| Crystal | Space group | Case | Theory | Remark | Result | observed |
|---|---|---|---|---|---|---|
| beta-iron(II) selenide | P4/nmm | - | vdW-DF2 | - | volume 22.4 Å³/atom | volume 19.66 Å³/atom (295 K, diffraction) |
| orthorhombic thorium sesquisulfide (Th2S3) | Pnma | - | vdW-DF-cx | - | volume 22.7 Å³/atom | volume 23.61 Å³/atom (diffraction) |
| manganosite (manganese monoxide) | - | - | SCAN | - | formation energy -1.81 eV/atom | formation enthalpy -385.2 kJ/mol (powder, tabulated thermochemical value) |
| monoclinic BGSe (BaGa4Se7) | Pc | structure from r2SCAN with the rVV10 vdW correction | G0W0 from r²SCAN | - | calculated least direct gap 3.10 eV | band gap 2.64 eV |
| α-alane | - | - | r2SCAN | - | lattice constant a 4.434 Å; lattice constant c 11.761 Å | a = 4.449, c = 11.804 Å (powder) |
| orthorhombic Fe7C3 | Pnma | - | r²SCAN0 | it relaxed far from the starting structure | lattice constant a 4.669 Å; lattice constant b 7.065 Å; lattice constant c 12.579 Å | a = 4.537, b = 6.892, c = 11.913 Å (diffraction, on the paper's own axes) |
| gamma′-Fe4N | Pm-3m | - | revPBE+D3 | - | lattice constant a 3.756 Å | a = 3.795 Å |
| monoclinic lanthanum orthophosphate | - | - | r²SCAN0 | - | calculated least direct gap 8.85 eV | optical gap 8.0 eV (host exciton creation energy near 10 K) |
| TbScO3 | Pnma | on the r2SCAN structure | HISS | 4f levels left out | calculated band gap 7.28 eV | TbScO3 (Pnma): band gap 5.61 eV (film, ellipsometry) |
| cubic neodymium hexaboride (NdB6) | Pm-3m | - | r2SCAN | - | lattice constant a 4.127 Å | a = 4.128 Å (cubic) |
| monazite europium(III) phosphate | - | - | optB88-vdW | - | net magnetic moment 1.00 μB/atom | - |
| CaC2-type LuC2 | I4/mmm | - | MS2 | - | lattice constant a 3.546 Å; lattice constant c 6.016 Å | a = 3.563, c = 5.964 Å (CaC2 type, 297 K, neutron diffraction) |